Computed values

Crystal & Symmetry & System & Theory & Driving force to decompose in water at pH 7 and 1.23 V [eV per atom] & Share of its atoms other than O and H that dissolve or leave as gas at pH 7 and 1.23 V [%] & Volume of the solids with oxygen that it turns into at pH 7 and 1.23 V, over its own \\
\hline
TaZn3 & Pm-3m & pH: 7 & a Pourbaix diagram (r²SCAN, with tabulated energies of ions and oxides) & 5.01 & 62 & 0.9 \\
tetragonal Zr3Te & I-4, #82 & pH: 7 & a Pourbaix diagram (r²SCAN, with tabulated energies of ions and oxides) & 8.45 & 25 & 1.2 \\
Ni12Pt2Si7 & P-6 & pH: 7 & a Pourbaix diagram (r²SCAN, with tabulated energies of ions and oxides) & 4.01 & 81 & 0.6 \\
monoclinic ZnCu2SiTe2Se2 & C2, #5 & pH: 7 & a Pourbaix diagram (r²SCAN, with tabulated energies of ions and oxides) & 3.25 & 50 & 0.6 \\
CaBi4O9 & Cmc21 & pH: 7 & a Pourbaix diagram (r²SCAN, with tabulated energies of ions and oxides) & 0.08 & 20 & 0.8 \\
Gd4Te7 & P2 & pH: 7 & a Pourbaix diagram (r²SCAN, with tabulated energies of ions and oxides) & 4.44 & 46 & 0.7 \\